rs-AlN with 6.25% Zr and 2.08% charge-compensating vacancies on the cation sites (stress-free, one quasi-random Al44Zr3N48 cell) was studied in PBEsol (remark: not checked against measurements), where its unit-cell dimension a equals 4.095 Å. Within r2SCAN+rVV10, w-Al0.67Sc0.33N:Y with Y at 8.33% of cation sites (stress-free, one quasi-random Al28Sc16Y4N48 cell) (remark: not checked against measurements) is found to have a unit-cell dimension a of 3.327 Å and a cell length c of 5.022 Å. polar orthorhombic (Pca21) ZrO2 with Y on 6.25% of the cation sites, compensating vacancies on 1.56% of the O sites and uncompensated vacancies on 1.56% of the O sites (stress-free, one quasi-random Zr30Y2O62 cell) was studied in r2SCAN+rVV10 (remark: not checked against measurements), where its unit-cell dimension a equals 5.276 Å, its b equals 5.074 Å and its cell length c equals 5.105 Å. Within LDA, polar orthorhombic (Pca21) ZrO2 with Ce on 6.25% of the cation sites ((001) film at -1% biaxial strain, one quasi-random Zr30Ce2O64 cell) (remark: not checked against measurements) is found to have a unit-cell dimension a of 5.177 Å, a b of 4.993 Å and a cell length c of 5.097 Å. SrZn5 (Pnma, no. 62) (axes b < c < a) was studied in r2SCAN, where its length of lattice vector a equals 12.969 Å, its lattice constant b equals 5.215 Å and its cell length c equals 6.640 Å. When SrZn5 (Pnma) is measured, a = 13.15, b = 5.32, c = 6.72 Å (diffraction, on the paper's own axes). Within PBEsol, La-doped rocksalt Al0.67Sc0.33N with 2.08% of the cation sites substituted (stress-free, one quasi-random Al31Sc16LaN48 cell) (remark: not checked against measurements) is found to have a unit-cell dimension a of 4.249 Å. polar orthorhombic (Pca21) HfO2 with Te on 3.12% of the cation sites (stress-free, one quasi-random Hf31TeO64 cell) was studied in HSE06 (remark: not checked against measurements), where its unit-cell dimension a equals 5.257 Å, its b equals 5.043 Å and its cell length c equals 5.068 Å. wurtzite Al0.67Sc0.33N with Be on 6.25% of the cation sites and compensating vacancies on 2.08% of the N sites (stress-free, one quasi-random Al29Sc16Be3N47 cell) was studied in r2SCAN (remark: not checked against measurements), where its unit-cell dimension a equals 3.256 Å and its cell length c equals 4.999 Å. Within r2SCAN, polar Pca2₁ Hf0.5Zr0.5O2 containing Ga on 6.25% of cation sites together with compensating O-site vacancies on 1.56% of O sites (stress-free, one quasi-random Hf15Zr15Ga2O63 cell) (remark: not checked against measurements) is found to have a unit-cell dimension a of 5.264 Å, a b of 5.038 Å and a cell length c of 5.074 Å. a rutile (100) TiO2/HfO2 SL (1 and 3 cation planes in turn, stress-free, space group P2, the ideal rutile cell's axes) was studied in r2SCAN+rVV10 (remark: not checked against measurements), where its length of lattice vector a equals 4.759 Å, its lattice constant b equals 4.757 Å, its unit-cell dimension c equals 3.182 Å, its volume per formula unit equals 36.01 Å3 and its max(abs(α − 90°), abs(β − 90°), abs(γ − 90°)) equals 0.8 °. Within r2SCAN+rVV10, a B1-MgO/B1-CaO (001) superlattice (3 and 1 cation planes in turn, stress-free, space group P4/mmm, pseudocubic axes a ≤ b) (remark: not checked against measurements) is found to have a length of lattice vector a of 4.401 Å, a lattice constant b of 4.401 Å, a unit-cell dimension c of 4.334 Å and a volume per formula unit of 20.99 Å3. w-Ga0.75Sc0.25N:Y with Y at 12.5% of cation sites (stress-free, one quasi-random Ga30Sc12Y6N48 cell) was studied in HSE06 (remark: not checked against measurements), where its unit-cell dimension a equals 3.366 Å and its cell length c equals 5.201 Å. Within LDA, wurtzite AlN alloyed with Li and Ti at 4.17% and 8.33% of the cation sites, respectively (stress-free, one quasi-random Al42Ti4Li2N48 cell) (remark: not checked against measurements) is found to have a unit-cell dimension a of 3.112 Å and a cell length c of 4.939 Å. Within r2SCAN+rVV10, a B1-MgO/B1-BeO (111) superlattice (4 and 2 cation planes in turn, stress-free, space group P1, pseudocubic axes a ≤ b ≤ c) (remark: not checked against measurements; the rock-salt cell is partly reconstructed; functionals give different space groups) is found to have a length of lattice vector a of 3.898 Å, a lattice constant b of 4.199 Å, a unit-cell dimension c of 4.259 Å, a volume per formula unit of 17.39 Å3 and a max(abs(α − 90°), abs(β − 90°), abs(γ − 90°)) of 3.5 °. La- and Ta-codoped o-Hf0.5Zr0.5O2 (Pca2₁), La at 6.25% and Ta at 6.25% of the cation sublattice ((001) film at 0% biaxial strain, one quasi-random Hf14Zr14La2Ta2O64 cell) was studied in r2SCAN (remark: not checked against measurements), where its unit-cell dimension a equals 5.291 Å, its b equals 5.089 Å and its cell length c equals 5.114 Å. Within r2SCAN+rVV10, the 12-formula-unit anatase TiO2 cell containing 1 Be_Ti and 1 oxygen vacancy (V_O) (lowest arrangement found, stress-free, space group Cm, the ideal anatase cell's axes a ≤ b) (remark: not checked against measurements) is found to have a length of lattice vector a of 3.677 Å, a lattice constant b of 3.770 Å, a unit-cell dimension c of 9.728 Å, a volume per formula unit of 33.70 Å3 and a max(abs(α − 90°), abs(β − 90°), abs(γ − 90°)) of 1.3 °.